Calculated properties

We ran PBEsol on CdNi2O4 in Fd-3m and found that its density is 6.476 g/cm³, its nearest-neighbor distance averaged over all atoms is 1.977 angstrom, its length of lattice vector a is 8.447 angstrom and its average distance from Cd to its 4 nearest neighbors is 2.137 angstrom.
We ran LDA on a (0001) slab of Pt2Bi3Sb in R-3 (4.0 Å thick layer) and found that its workfunction is 4.08 eV.
We ran PW91 on a (111) slab of cubic diamond (carbon) (10.3 Å slab, dangling bonds saturated with H) and found that its electron affinity is 0.88 eV.
When a (0001) slab of FeCo2 in P-3m1 (6.2 Å thick layer) is calculated with PBE, the net magnetic moment μ is 2.03 μB per atom.
When Mg3ZnSi4N8 in P1 is calculated with PET-MAD-S 1.6 (machine-learned potential), the ΔE_f is -1.30 eV per atom.
When a (100) slab of LuZrAu4 in C2/m (17.8 Å thick layer) is calculated with r2SCAN (remark: doubtful: it includes the strain energy of another functional's geometry), the γ_surf is 1.59 J/m^2.
We ran PBEsol on the Sb_{In}^{0} defect (site 4 of 4) in In6SbAs4P in Cm (36-atom cell, μ_i = μ_i(pure element)) (remark: doubtful) and found that its ΔE_f is 1.46 eV.
We ran PBE on P substituting for As in Ag3AsO4 in P-43n (1 in 4) (remark: doubtful) and found that its energy of substitution is -3.56 eV.
We ran PBE on ordered Hf0.5Ti0.5O2 in P21 (remark: doubtful: it includes the strain energy of another functional's geometry) and found that its ΔE_f is -3.18 eV per atom. When HfTiO4 (orthorhombic alpha-PbO2 type, disordered, Pbcn) is measured, the formation enthalpy is -2034 kJ/mol (powder, 298 K, oxide-melt solution calorimetry with tabulated oxide enthalpies).
We ran PBE on a (11-20) slab of wurtzite copper monochloride (7.7 Å thick layer) and found that its calculated band-gap energy is 1.44 eV. When bulk CuCl (zincblende, F-43m) is measured, the band gap is 3.4 eV.
We ran SCAN on the (100) surface of CsCNO in Pnma (11.7 Å film) and found that its electron affinity is 1.16 eV.
We ran SevenNet-0 (machine-learned potential) on PrScAgZn in P4mm and found that its C44 is 17.85 GPa, its Poisson's ratio ν_H in the Hill approximation is 0.372, its longitudinal wave velocity of the polycrystalline aggregate is 3.484 km s⁻¹, its isotropic aggregate V_S is 1.573 km s⁻¹ and its Debye characteristic temperature from elastic data is 186.5 K.
We ran LDA on a two-dimensional structure of Hf2VSe6 and found that its DOS near E_F (about ±0.4 eV) is 0.446 states/eV per atom, its spin polarization P close to the Fermi level is 72.60 % and its highest spin magnetic moment among all atomic sites is 1.211 μB.
We ran SevenNet-l3i5 (machine-learned potential) on a (11-20) slab of In3AsSb2 in P3m1 (4.5 Å thick layer) and found that its γ_surf is 0.28 J/m^2.
We ran WC on a (110) slab of cubic strontium difluoride (10.2 Å thick layer) (remark: doubtful) and found that its calculated band-gap energy is 6.24 eV.
When manganese monotelluride in P63/mmc is calculated with PBE (remark: not the ground state), the V/N is 22.5 Å^3/atom. In the lab, it shows a volume of 24.89 Å³/atom (diffraction).